According to PBE, Hf2TiNbN4 (R3m) has a calculated energy band gap of 0.0 eV.
At the revPBE level, B2FeNi (No. 26) (biaxial ε_∥ = +1.5%, (001) plane) (remark: doubtful) shows a density of states N(E) averaged over approximately E_F ± 0.2 eV of 0.175 states/eV per atom.
At the PBE level, MnNa2SnTe4 (No. 8) shows a lattice constant a of 15.62 Å, a unit cell dimension b of 4.205 Å, a cell parameter along the c axis of 7.287 Å, a volumetric mass density of 5.111 g/cm3, an avg. NN distance r_NN of 2.948 Å and an angle between the a and c axes of the conventional cell of 97.82 deg.
According to revPBE, a two-dimensional crystal of MoS4W (uniaxial strain of -1% parallel to the shortest primitive vector) has an E_vac − E_VBM of 5.7 eV.
In the lab, Al0.75Ga0.25N (alloy, wurtzite, P63mc) shows a band gap of 5.25 eV (film, 300 K, deep-UV photoluminescence). According to HSE06@PBE, Al3GaN4 (No. 221) (biaxial ε_∥ = +0.75%, (001) plane) has a calculated energy band gap of 3.0 eV.
According to PBEsol, Ba2Cd3Li2Sn3 (No. 8) (biaxial ε_∥ = -1.5%, (100) plane) has a density of states N(E) averaged over approximately E_F ± 0.2 eV of 0.482 states/eV per atom.
At the LDA level, GeHf2O8Zr (No. 25) shows an enthalpy of formation of -3.3 eV atom⁻¹.
At the PBE level, BaLaLiO6Te (No. 216) (remark: doubtful) shows a hole effective mass (harmonic mean over directions) of 1.280 m_0.
According to WC, PtSTe (No. 8) (ordered Pm structure with 50% unlike-atom pairs) has a density of states N(E) averaged over approximately E_F ± 0.4 eV of 0.273 states/eV per atom.
At the PBEsol level, CaFe2P2 (No. 139) (cell parameters taken from BaFe2P2) shows a ρ_0 × λ (∥ c) of 31.61 10⁻¹⁶ Ω m².
At the PBE level, L10-ordered GaMn (under 3 GPa pressure) shows a net spin moment of 1.2 μB/atom.
According to PBEsol, HfSi4TaV2 (No. 47) (under 4 GPa pressure) has a lattice constant a of 3.451 Å, a unit cell dimension b of 4.339 Å, a cell parameter along the c axis of 7.547 Å, a volumetric mass density of 8.430 g/cm3, an avg. NN distance r_NN of 2.546 Å and a mean bond length between the Hf site and its 12 nearest neighbours of 2.748 Å.
Experiment gives unstrained CuAlS2 (I-42d) a static permittivity of 7. At the PBEsol level, copper aluminum disulfide (CuAlS2) (No. 194) (cell parameters taken from CuGaS2) shows a static k value of 10.
At the HSE06@PBE level, Hf2KLaO6 (No. 225) (under 6 GPa pressure) shows a calculated E_g (direct) of 5.002 eV.
According to PET-MAD-S 1.6 (machine-learned potential), MgHg2PbO4 (Pmmm) (at 3 GPa) has an average volume per atom of 14 Å3/atom.
According to optB88-vdW, YAgO2 (P63/mmc) (+3.6% biaxial strain in the (0001) plane) has an E_strained − E_unstrained of 23.09 meV atom⁻¹ and a mean in-plane normal stress in the tension-positive convention of 5.910 GPa.